Computed values

According to HSEsol, spinel CdCr2Se4 in Fd-3m has a max. atomic spin moment m_s of 3.141 μ_B.
At the DFT (LDA) level, TiMoCN in P3m1, No. 156 (+1% uniaxial deformation along [1-100], cell otherwise fixed) shows an average DOS within approximately ±0.2 eV of the Fermi level of 0.376 states/eV per atom.
At the DFT-r2SCAN level, ordered Mg0.25Zn0.75O in P3m1, No. 156 (under biaxial strain of +2% in the (0001) plane, other dimensions fixed) shows an average distance from each atom to its closest neighbor of 2.001 Å, a d_min(Zn–first shell) of 2.003 Å and a longest center-to-vertex distance in the Zn coordination polyhedron of 2.012 Å.
At the PET-OMat-S (machine-learned potential) level, Hf3W3Al2C4 in P3m1, No. 156 (remark: without LO-TO splitting) shows a top zone-centre optical mode of 613 cm⁻¹.
In the lab, unstrained NaMnO2 (P-1) shows an ordered moment of 2.92 μB (for Mn, neutron powder diffraction). At the PBE+U level, NaMnO2 in P-1, No. 2 (uniaxial strain ε = -0.5% along [001]) shows a max. atomic spin moment m_s of 3.853 μ_B.
At the SevenNet-l3i5 (machine-learned potential) level, ordered Sc0.5Al0.5NO4 in C2, No. 5 shows a lowest zone-center optical phonon frequency (negative if imaginary) of 107.0 cm⁻¹.
At the DFT-r2SCAN level, B2NP in R3m, No. 160 shows a density of 3.143 g/cc, an average distance from each atom to its closest neighbor of 1.691 Å, a lattice constant a of 2.908 Å, a unit-cell edge length c of 14.42 Å and an average first-shell bond length around the B site of 1.709 Å.
At the DFT-PBEsol level, EuH2 in P42/mnm, No. 136 shows a net magnetization of 2.33 μ_B/atom.
At the DFT-r2SCAN level, HfNbTi2O8 in Pmmm, No. 47 (pressurized to 16 GPa) shows a V/N of 10.6 Å^3/atom.
According to rigid-ion Morse (force field), Al2GeSiO7 in Cm (-0.5% biaxial strain in the (001) plane) has a strain-induced change in total energy of 0.586 meV/atom and an average in-plane normal stress (+ tensile, − compressive) of -1.826 GPa.
At the PBE+U level, Cs2TlCoF6 in C2/m shows an E_form of -2.57 eV atom⁻¹.
At the DFT (LDA) level, ordered ZnCl1.5Br0.5 in P3m1, No. 156 shows a V/N of 20.5 Å^3/atom.
According to DFT-r2SCAN, Cs2CuAlCl6 in Fm-3m has a V/N of 24.8 Å^3/atom.
When W0.5Mo0.5SSe (alloy, P63/mmc) is measured, the optical gap is 1.74 eV (nanostructure, UV-Vis absorbance). At the optB88-vdW level, ordered W0.5Mo0.5SSe in P-6m2, No. 187 (under biaxial strain of -3% in the (0001) plane) shows a calculated energy gap of 0.73 eV.
At the DFT-PBEsol level, Fe5Co6Pt2Ni in P4mm (+1.5% uniaxial strain along [110]) shows an average DOS within approximately ±0.4 eV of the Fermi level of 0.878 states/eV per atom, a spin polarization near the Fermi level of -50.52 %, a max. atomic spin moment m_s of 2.728 μ_B, a strain-induced change in total energy of 1.706 meV/atom and a uniaxial stress (+ tensile, − compressive) of 3.424 GPa.
At the DFT-PBEsol level, CuCo2CrO4 in C2/m, No. 12 (under biaxial strain of +1% in the (001) plane, other dimensions fixed) shows an average distance from each atom to its closest neighbor of 1.899 Å, a d_min(Cr–first shell) of 1.899 Å and a longest center-to-vertex distance in the Cr coordination polyhedron of 1.899 Å.
According to SCAN, ordered Sn0.5Ge0.5 in P63mc, No. 186 has a V/N of 28.8 Å^3/atom.
According to DFT (LDA), MoBC in P-6m2 has a calculated energy gap of 0.00 eV.
In the lab, PdHg (P4/mmm) shows a formation enthalpy of -11.3 kcal/mol. At the PET-OMat-S (machine-learned potential) level, potarite (PdHg) in P4/mmm, No. 123 shows an E_form of -0.17 eV atom⁻¹.
According to DFT-PBEsol, Mg2Cd4ZnSe7 in R3m, No. 160 (uniaxial strain ε = +3% along [0001]) has a mean transverse normal strain of -0.892 %.
When SiC (3C, F-43m) is measured, the formation enthalpy is -62.7 kJ/mol (298 K). According to DFT (LDA), SiC in P3m1 (remark: doubtful: it includes the strain energy of another functional's geometry) has an E_form of 0.51 eV atom⁻¹.
According to DFT-PBE, CaMnAsBi in I4/mmm, No. 139 (under biaxial strain of +4.5% in the (001) plane, other dimensions fixed) has a calculated energy gap of 0.00 eV.
As measured, unstrained Ta2O5 (Pmmm) has a volume of 12.73 Å³/atom (diffraction). At the PET-OMAD-S (machine-learned potential) level, Ta2O5 in Cmmm, No. 65 (under biaxial strain of -1% in the (100) plane) shows a V/N of 13.6 Å^3/atom.
At the DFT-PBE level, ordered Pt3Li3ZnSn0.5Ge0.5 in Fmm2, No. 42 shows a V/N of 15.0 Å^3/atom.